Simulation summary

compound  space group  system  method  cell volume per atom [Å³/atom]  lab value
Ca8 Ho1 O32 Sr23  No. 123  -  r2SCAN0  16.0  -
tau-boride V2Co21B6  -  -  r2SCAN  9.6  -
N5 Zr4  No. 12  -  r2SCAN  13.2  -
Heusler Pd2MnGe  -  -  r2SCAN  14.8  -
CsCl-type TmCd  No. 221  -  r2SCAN  24.7  volume = 24.21 Å³/atom (diffraction)
B1 ZrC  -  -  r2SCAN  13.1  volume = 12.98 Å³/atom (298 K, diffraction)
Bi7 F11 O5  No. 5  -  r2SCAN  14.9  volume = 14.85 Å³/atom (293 K, diffraction)
Al1 Cu1  No. 221  no spin  r2SCAN  12.9  Al1 Cu1 (C2/m): volume = 14.03 Å³/atom (diffraction)
Mn3 N4  No. 62  -  r2SCAN  9.6  -
Ca2 S1 Se1  No. 166  -  r2SCAN+rVV10  24.3  -
In1 Na1 S2  No. 166  no spin  r2SCAN+rVV10  20.6  In1 Na1 S2 (R-3m): volume = 20.76 Å³/atom (diffraction)
Bi5 Fe2 O12  No. 12  -  r2SCAN+U  13.6  -
pyrochlore La2Ti2O7  -  -  HSE06  12.8  La2Ti2O7 (P21): volume = 12.65 Å³/atom (diffraction)
Ge2 La1 Rh1  No. 63  -  r2SCAN  20.7  -
Dy2 Pd1 Zn16  No. 160  -  r2SCAN  15.4  -
Ir2 Si1 Zr1  No. 63  -  r2SCAN  15.5  -
Mo1 Ta1 Ti4  No. 12  -  r2SCAN  16.9  -
C3 Mo2 Ta2  No. 12  -  r2SCAN  11.9  -
C5 Nb4 Ta2  No. 12  -  r2SCAN  12.2  -
Ni5MnO4(BO3)2  Pnma  -  r2SCAN+U  9.2  -
Ag1 Al2 Cu1 Te4  No. 82  -  r2SCAN+rVV10  28.6  -
RhPd  R-3m  -  r2SCAN  14.3  -
HfTaGe  Pnma  -  r2SCAN+rVV10  17.9  -
cubic double perovskite Ba2ScTaO6  -  -  HSE06  13.9  -
chalcopyrite CuGaTe2  -  -  r2SCAN  27.3  -
Sr3SiO5  I4/mcm  -  r2SCAN+rVV10  14.0  Sr3SiO5 (P4/ncc): volume = 14.45 Å³/atom (diffraction)
Al19 Co6  No. 12  -  r2SCAN  14.2  -
Ba1 Cd1 F1 P1  No. 129  -  r2SCAN+rVV10  22.1  -
Al3 Ga1 P4  No. 215  -  HSE06  20.5  -
Al2 Mg4 Th1  No. 136  -  r2SCAN  22.7  -
C26 Hf13 O1 Ti26  No. 148  no spin  r2SCAN  12.9  -
B4 C16 N16 Re1 Zn1  No. 164  -  r2SCAN+rVV10  14.5  -